First-principles data

MnCoPd3Pt3 (space group Pmm2); PBE; density of states within about 0.2 eV of the Fermi level: 1.129 states/eV per atom; spin polarisation near the Fermi level: -33.08 %; largest spin moment on one atom: 3.861 μB
BiSb3Se2Te4 (space group Imm2), at 1 GPa; PBEsol; density of states within about 0.2 eV of the Fermi level: 0.592 states/eV per atom
Cd3Zn5 (space group Pmm2); r²SCAN; density of states within about 0.2 eV of the Fermi level: 0.243 states/eV per atom
RuCo (space group P3m1), under uniaxial strain of +0.8% in the [0001] direction; PBEsol; density of states within about 0.2 eV of the Fermi level: 1.033 states/eV per atom; spin polarisation near the Fermi level: -11.03 %; largest spin moment on one atom: 1.417 μB; energy relative to the unstrained cell: 0.987 meV/atom; uniaxial stress, positive in tension: 3.440 GPa
ZrNbCN (space group P4/mmm), -1% uniaxial strain along [001]; r²SCAN; density of states within about 0.2 eV of the Fermi level: 0.355 states/eV per atom; mean Fermi velocity: 8.068 10⁵ m/s; energy relative to the unstrained cell: 2.549 meV/atom; uniaxial stress, positive in tension: -6.741 GPa
PtGe2 (space group Pnnm); AM05; density of states within about 0.2 eV of the Fermi level: 0.373 states/eV per atom
Bi2CrNiO6 (space group P4mm); PBEsol; density of states within about 0.2 eV of the Fermi level: 0.393 states/eV per atom; spin polarisation near the Fermi level: 72.35 %; largest spin moment on one atom: 2.245 μB
TiNbN2 (space group P4/mmm), under uniaxial strain of +1% in the [110] direction; PBEsol; density of states within about 0.2 eV of the Fermi level: 0.454 states/eV per atom; mean Fermi velocity: 8.063 10⁵ m/s
RhAl5 (space group Amm2), under uniaxial strain of +3% in the [010] direction; PBEsol; density of states within about 0.2 eV of the Fermi level: 0.398 states/eV per atom; energy relative to the unstrained cell: 5.738 meV/atom; uniaxial stress, positive in tension: 3.869 GPa
Hf2Si3C3Sn2 (space group R3m), on the lattice of Ge2Si3C3Sn2; rVV10; density of states within about 0.2 eV of the Fermi level: 0.267 states/eV per atom
Fe3AlGe (space group Pm-3m); PBE; density of states within about 0.2 eV of the Fermi level: 1.086 states/eV per atom; spin polarisation near the Fermi level: -65.29 %; largest spin moment on one atom: 2.009 μB
NbSiC2 (space group P6_3mc), under uniaxial strain of -2.4% in the [11-20] direction; PBE; density of states within about 0.2 eV of the Fermi level: 0.444 states/eV per atom; energy relative to the unstrained cell: 7.138 meV/atom; uniaxial stress, positive in tension: -7.723 GPa
ZrMoN2 (space group R-3m); r²SCAN; density of states within about 0.2 eV of the Fermi level: 0.508 states/eV per atom; mean Fermi velocity: 4.903 10⁵ m/s
V6PtPd (space group P4/mmm), (001) plane strained biaxially by -1%; PBE; density of states within about 0.2 eV of the Fermi level: 1.231 states/eV per atom; energy relative to the unstrained cell: 1.562 meV/atom; mean in-plane stress, positive in tension: -1.793 GPa
L10 CoPt; LDA; density of states within about 0.2 eV of the Fermi level: 1.216 states/eV per atom; mean Fermi velocity: 3.704 10⁵ m/s; spin polarisation near the Fermi level: -61.65 %; largest spin moment on one atom: 1.831 μB [measured: ordered moment = 1.7 μB (for Co, on a powder)]
delta-Ni2Al3; r²SCAN; density of states within about 0.2 eV of the Fermi level: 0.239 states/eV per atom; melting point: 1728 K [measured: melting point = 1405 K]